orthorhombic NiTe₂ in Pnma, No. 62 | PBEsol | bulk modulus: 76 GPa [experiment: NiTe2 (P-3m1): bulk modulus 53.3 GPa (synchrotron powder XRD at room temperature)]
orthorhombic MnBi₂O₄ in Imm2, No. 44 | r²SCAN+U | bulk modulus: 69 GPa